Computed values

1. cubic PdCuZn2 [No. 225], on the lattice of PdCuAl2: PBEsol calculated band gap 0.00 eV
2. rhombohedral LiIrO2 [No. 166]: HSE06 calculated band gap 3.36 eV
3. MgNiTh2N4 [Pmm2], +4.5% shear strain between [001] and [100]: HSE12s (remark: doubtful) calculated band gap 1.78 eV
4. scheelite-type calcium molybdate [No. 88], +3% uniaxial strain along [110]: r2SCAN0 calculated band gap 6.07 eV; vs expt.: unstrained CaMoO4 (I41/a): band gap 3.87 eV (powder, optical band gap)
5. tetragonal La5YAu4Ga2 [No. 107]: HSEsol calculated band gap 0.00 eV
6. RbLiWO4 [I-4], -1.2% uniaxial strain along [001]: r2SCAN0 calculated band gap 7.61 eV
7. LiNbRhGa [F-43m]: HSE12s calculated band gap 0.99 eV
8. Ga2BN2P [Imm2]: PBEsol+D3 calculated band gap 1.28 eV
9. Fr2AsOF5 [I4mm]: HSE06 calculated band gap 5.15 eV
10. cubic Mg3HgSe4 [No. 215]: LDA calculated band gap 1.38 eV
11. orthorhombic LaSbS2F2 [No. 31]: SCAN+rVV10 calculated band gap 2.06 eV
12. orthorhombic NbMo5 [No. 65]: MS-PBEl calculated band gap 0.00 eV